DFT results

| compound | space group | system | experiment | method | remark | result |
|---|---|---|---|---|---|---|
| (11-22)-oriented LiNi5Sn3 surface | #182 | - | - | DFT (r2SCAN) | - | work function φ 4.44 eV |
| beta-ZnP2 | #14 | - | - | the study of doping limits (r2SCAN, against HSE06's band edges) | - | p-type Fermi level limit above Ev -0.89 eV; n-type doping limit below the conduction band minimum -0.46 eV |
| Mg3Be8Al6GeSiN16 | #156 | - | - | DFT (r2SCAN) | - | E_f -1.24 eV per atom |
| Gd2MoO6 | #142 | - | Gd2MoO6 (C2/c): band gap 3.28 eV (powder, absorption edge from reflection spectrum) | hybrid DFT (HSE06) | - | theoretical band gap 3.74 eV |
| TlZrF7 | P21/c | - | - | DFT (PBEsol) | - | incompressibility 49 GPa |
| Ca2LaAgAsBr5 | #164 | - | - | r2SCAN+rVV10 | - | density 4.33 g/cc; decomposition energy ΔEd (compound minus competing phases) 31 meV per atom; E_coh 4.14 eV per atom |
| HgMnTeO6 | #163 | - | - | r2SCAN+U | - | G 36 GPa; modulus of elasticity in tension 100 GPa |
| layered α-LiAlO2 | - | - | - | DFT (r2SCAN) | - | incompressibility 156 GPa |
| AlZr3Si2Se3 | #25 | - | - | DFT (r2SCAN) | - | E_f -1.15 eV per atom |
| SnMo6Se8 | R-3 | - | - | DFT (r2SCAN) | - | incompressibility 63 GPa |
| Lu2S3 | R-3m | - | - | rev-vdW-DF2 | - | net magnetic moment μ 0.00 μB per atom |
| (1-10)-oriented Li2H4TeO6 surface | #1 | - | - | r2SCAN+rVV10 | may be polar | surface energy γ 0.69 J/m2 |
| CoGeO4 | #109 | - | - | DFT (r2SCAN) | - | density 6.05 g/cc; E_coh 4.76 eV per atom; DOS at EF 0.023 per eV per atom |
| zeta-V2O5 | C2/m | - | - | r2SCAN+U | - | Wulff-shape surface energy Σγ_hkl A_hkl/ΣA_hkl 0.30 J/m2; area fraction of the dominant facet family in the Wulff shape 53 %; equilibrium morphology flatness 2.78; Wulff shape elongation 1.02; formation energy of a 5-nanometer particle -2.225 eV per atom |
| Cs4Ta2Ni3Zn2As7 | #1 | - | - | r2SCAN+rVV10 | - | cell volume per atom 25.3 Å3/atom |
| Nd7ThRu8O24 | #6 | - | - | DFT (r2SCAN) | - | incompressibility 201 GPa |
| KCdCl3 | #62 | - | formation enthalpy -1.751 eV/atom (298 K, quoted from Glushko's handbook) | r2SCAN+rVV10 | - | E_f -1.82 eV per atom |
| CsNi12CuZn9As2 | #123 | - | - | DFT (PBEsol) | - | Wulff-shape surface energy Σγ_hkl A_hkl/ΣA_hkl 0.64 J/m2; area fraction of the dominant facet family in the Wulff shape 72 %; equilibrium morphology flatness 5.02; Wulff shape elongation 1; equilibrium crystal shape (ECS) sphericity Ψ 0.62; formation energy of a 5-nanometer particle -0.162 eV per atom |
| Ni21Sn2B20 | #139 | - | - | DFT (r2SCAN) | - | cell volume per atom 8.7 Å3/atom |
| KLuZrO4 | P-421m | - | - | DFT (r2SCAN) | - | E_f -3.32 eV per atom |
| Eu2Si | #62 | - | - | DFT (r2SCAN) | - | E_f -0.54 eV per atom |
| (10-1)-oriented CaPbMgTe3 surface | #12 | - | - | DFT (r2SCAN) | - | surface energy γ 0.26 J/m2 |
| (101)-oriented MgIrGe surface | #62 | - | - | DFT (r2SCAN) | on (101), with the saddle 0.72 eV below the gas | r2SCAN H2O(g) dissociative chemisorption barrier 0.00 eV |
| (01-11)-oriented NaAgGa2O4 surface | #164 | - | - | DFT (r2SCAN) | - | surface energy γ 0.93 J/m2 |
| Sc14Hf3Zn31 | P3m1 | - | - | DFT (r2SCAN) | - | cell volume per atom 17.2 Å3/atom |
| (10-11)-oriented Ge3Te2O12 surface | #148 | - | - | DFT (r2SCAN) | - | surface energy γ 0.60 J/m2 |
| W2Re5CN2 | P-6m2 | - | - | DFT (r2SCAN) | - | incompressibility 402 GPa |
| O3-NaScO2 | - | - | - | DFT (r2SCAN) | - | E_f -3.11 eV per atom |
| ordered Cd0.8Zn0.2Te | #160 | - | - | HSE06+D3 | - | net magnetic moment μ 0.00 μB per atom |
| RbCu2TaTe4 | #40 | elements: metals | - | r2SCAN+rVV10 | another defect is cheaper | formation energy of the most stable exchange antisite pair 2.34 eV |
| Co3GeSi2 | #4 | - | - | DFT (r2SCAN) | - | incompressibility 219 GPa |
| kesterite Ag2CdSnS4 | - | - | - | DFT (r2SCAN) | - | clamped-ion permittivity ε∞ computed with the r2SCAN functional 6.85 |